First-principles data

Calculations on Ba5CuC2O2 in #12 with DFT (r2SCAN) yield a mass per unit volume of 4.90 g/cc, a signed distance to the hull of all other phases (positive above) of 68 meV atom⁻¹, an E_coh per atom of 4.59 eV/atom and a DOS at the Fermi level of 0.34 per eV per atom.
Calculations on the (0001) Hf3GeC2 surface in #166 with DFT (r2SCAN) yield a surface energy γ of 2.37 J m-2.
With DFT (r2SCAN), we obtain for AlB2-type MnB2 a maximum local magnetic moment of 2.90 μB, a saturation magnetization of 0.00 T, a magnitude of the spin polarisation of the Fermi-level density of states of 0.00 % and an energy of the lowest non-ferromagnetic order relative to the ferromagnetic state of -212 meV per magnetic atom. Measurements on it find an ordered moment of 2.6 μB (for Mn, 77 K) and a saturation moment per atom of 0.0833 μB (AlB2 type, bulk magnetic measurements).
Calculations on AlPO4 in #217 with DFT (r2SCAN) yield a volume of 20.9 Å^3/atom. Experiment gives AlPO4 (P3121) a volume of 12.86 Å³/atom (diffraction).
With r2SCAN+rVV10, we obtain for Cr2SnSe5 in #187 a volume of 22.2 Å^3/atom.
With DFT (r2SCAN), we obtain for Co3SnSi in #26 a ΔHf of -0.13 eV/atom.
With hybrid DFT (HSE06), we obtain for CuBS2 in #33 a calculated Eg^dir of 3.50 eV. As measured, CuBS2 (I-42d) has a band gap of 3.61 eV (powder, UV-Vis diffuse reflectance).
With DFT (r2SCAN), we obtain for LaNiB in Pnma a magnetization M of 0.00 μB/atom.
With r2SCAN+U, we obtain for CoPd2ZrO6 in #12 (remark: the magnetic order is undecided) a magnetization M of 0.00 μB/atom.
Calculations on Ba2NiAlN3 in #14 with r2SCAN+rVV10 yield a mass per unit volume of 5.27 g/cc, a signed distance to the hull of all other phases (positive above) of 42 meV atom⁻¹ and an E_coh per atom of 4.86 eV/atom.
With r2SCAN+rVV10, we obtain for the (013) ordered CrSeI0.5Br0.5 surface in #25 a surface energy γ of 0.30 J m-2.
Calculations on Mg2ScN2H in #160 with DFT (r2SCAN) yield a volume of 11.6 Å^3/atom.